{"formula": "CuAu-ordered Ga0.5Al0.5As", "case": "biaxially strained by -1.5% in the (100) plane", "xc": "PET-OMat-S (machine-learned potential)", "volume [Å³ per atom]": 23.2}
{"formula": "CoAuO2", "sg": "R-3m", "xc": "HISS", "calculated band gap [eV]": 1.81}
{"formula": "W2ZnO4", "sg": "Fd-3m", "case": "-2.25% biaxial strain in the (111) plane", "xc": "HSE06", "calculated band gap [eV]": 0.00}
{"formula": "HfAg2Zn", "sg": "Fm-3m", "xc": "MACE-MPA-0 (machine-learned potential)", "lowest optical phonon at the zone centre (negative if imaginary) [cm⁻¹]": 97.79}
{"formula": "Bi2MgO4", "sg": "C2/m", "xc": "r2SCAN", "remark": "without LO-TO splitting", "highest zone-center phonon [cm⁻¹]": 535}
{"formula": "Ba2BN2H", "sg": "R-3m", "xc": "PBEsol", "static dielectric constant": 12.7}
{"formula": "Al5InAs6", "sg": "C222", "xc": "PET-OMAD-S (machine-learned potential)", "elastic Debye temperature [K]": 332.4}
{"formula": "Sb2S2Se", "sg": "R-3m", "case": "at a pressure of 2 GPa", "xc": "HSE06+D3", "calculated band gap [eV]": 0.74, "experiment": "Sb2S2Se (alloy, Pnma): band gap 1.42 eV (film, optical transmission)"}